First-principles data

CdHgSeTe (space group Pmm2, orthorhombic) by PET-OMat-S (machine-learned potential) -> cell volume per atom 33 Å3/atom
PtPdSi₂ (space group P2₁/m, monoclinic) by DFT (LDA) -> mean density of states in a window of roughly ±0.2 eV centred on EF 0.234 states/eV per atom
Pb₄Sb₂S₅Te₂ (space group R3̄m, rhombohedral), uniaxial strain ∥ [11̄00]: -1.6% by rev-vdW-DF2 (remark: doubtful: the gap is so narrow that the bands may be inverted) -> mh* (harmonic average over directions) 0.100 m_e
L21 NbRu₂Al by DFT (LDA) -> mean density of states in a window of roughly ±0.2 eV centred on EF 0.079 states/eV per atom
Lu2Si2O7 (space group C2/m), on the lattice of Sc2Si2O7 by DFT-PBEsol -> mh* (harmonic average over directions) 3.106 m_e
Ta₂NbC₃ (space group P6̄m2, hexagonal), uniaxially strained by -3% along [0001], zero transverse strain by DFT-PBEsol -> mean density of states in a window of roughly ±0.4 eV centred on EF 0.395 states/eV per atom
Gd₂LaNi₁₃C₂ (space group P6/mmm, hexagonal) by PBE+U -> total magnetic moment per atom 0.7 μB per atom
Mo₃CrN₄ (space group P2/m, monoclinic), +3% biaxial strain parallel to (001), zero out-of-plane strain by LAK (remark: doubtful) -> mean density of states in a window of roughly ±0.2 eV centred on EF 0.531 states/eV per atom
HfZr₂VN₄ (space group Pmm2, orthorhombic), collinear AFM, moments changing sign from one (100) plane to the next by DFT-PBE -> total magnetic moment per atom 0.0 μB per atom
15R-ZnS (space group R3m), -1% uniaxial strain along [1-100] by DFT-PBE -> cell volume per atom 20 Å3/atom [measured: unstrained ZnS (15-layer polytype, R3m): volume 19.85 Å³/atom (diffraction)]
V6BC3 (space group Amm2), on the lattice of Nb6BC3 by r2SCAN+SOC -> mean density of states in a window of roughly ±0.2 eV centred on EF 0.529 states/eV per atom
Fe₄CoPt₂Ni (space group R3m, rhombohedral) by DFT (LDA) -> formation enthalpy 0.1 eV per atom
nickel sulphide (space group Fm3̄m, cubic) by MACE-MPA-0 (machine-learned potential) -> formation enthalpy -0.2 eV per atom [measured: NiS (α): formation enthalpy -82 kJ/mol]
zinc monoxide (space group P4₂/mnm, tetragonal), uniaxially strained by +2% along [001], zero transverse strain by DFT-PBE (remark: without LO-TO splitting) -> highest Γ-point phonon frequency 531 1/cm [measured: unstrained ZnO (P63mc): highest zone-centre phonon 551.7 cm⁻¹ (single crystal, 10 K, inelastic neutron scattering)]
Hf₃ZrTi₂N₆ (space group P1̄, triclinic) by PET-OMat-S (machine-learned potential) -> frequency of the lowest Γ-point optical mode (negative values denote imaginary frequencies) 105.1 1/cm
MgNb2O6 (space group P-421m), +2.25% uniaxial strain along [110] by HSE06@PBE -> computed direct gap Eg,dir 4.545 eV [measured: unstrained MgNb2O6 (Pbcn): optical gap 4.2 eV (single crystal, 15 K, optical absorption edge)]
PbSi₅C₃Ge₃ (space group P3m1, trigonal) by SevenNet-0 (machine-learned potential) (remark: doubtful: it relaxed to a cell whose proportions differ from the given one's by over 8%) -> cell volume per atom 17 Å3/atom
Fe₂CoNi (space group P3m1, trigonal) by MACE-MPA-0 (machine-learned potential) -> bulk elastic modulus 160 GPa
Si₄GeSn₃ (space group P2, monoclinic) by PET-OMat-S (machine-learned potential) -> cell volume per atom 26 Å3/atom
YAlN2 (space group R-3m) by DFT-PBEsol -> electron effective mass m* 0.30 m_e
cubic BaF2 (space group Fm-3m) by rev-vdW-DF2 -> computed VBM–CBM gap 6.4 eV [measured: band gap 11.0 eV (cubic fluorite)]
MgZn7O8 (space group C2/m), -1% biaxial strain in the (001) plane by PET-OMAD-S (machine-learned potential) -> cell volume per atom 10 Å3/atom
HfSnS₃Se (space group P3m1, trigonal) by optB88-vdW -> electron effective mass m* 0.44 m_e
Hf₂Zr₃Ti₂N₇ (space group C2/m, monoclinic), uniaxially strained by -3% along [001], zero transverse strain by DFT-PBEsol -> avg. NN distance rNN 2.131 Å, shortest Zr–neighbor distance in the first coordination shell 2.200 Å, distance from Zr to its farthest first-shell neighbor 2.255 Å
Li₄NiF₇ (space group Pmn2₁, orthorhombic) by PBE+U -> lattice parameter a 5.890 Å, b-axis lattice constant 5.872 Å, cell parameter along the c axis 8.312 Å
Li2I3 (space group R-3c), at 8 GPa by DFT-PBEsol -> mean density of states in a window of roughly ±0.2 eV centred on EF 0.454 states/eV per atom
Cs₂KScI₆ (space group Fm3̄m, cubic) by DFT (r2SCAN) -> computed VBM–CBM gap 2.7 eV
LuBiSc₂O₆ (space group P4/mmm, tetragonal) by DFT-PBE (remark: doubtful) -> mh* (harmonic average over directions) 0.889 m_e
GeBiGa₃Te₇ (space group P3m1, trigonal) by rVV10 (remark: doubtful: the average over energy may be far from the value at the Fermi level itself, and can even change the other way) -> mean density of states in a window of roughly ±0.4 eV centred on EF 0.459 states/eV per atom
In₃AlGaN₂As₃ (space group Cm, monoclinic) by DFT-PBE -> lattice parameter a 20.29 Å, b-axis lattice constant 3.878 Å, cell parameter along the c axis 5.476 Å, mass per unit volume 5.545 g/cm^3, avg. NN distance rNN 2.213 Å, conventional unit cell angle β 105.3 °
CoNiCu2 (space group P3m1) by rSCAN (remark: doubtful: it includes the strain energy of another functional's geometry) -> formation enthalpy 0.1 eV per atom
SnGe₈Si (space group Cm, monoclinic), +1.5% (001) biaxial strain by GFN1-xTB (tight binding) (remark: doubtful: the gap is so narrow that the bands may be crossed or inverted) -> computed direct gap Eg,dir 0.089 eV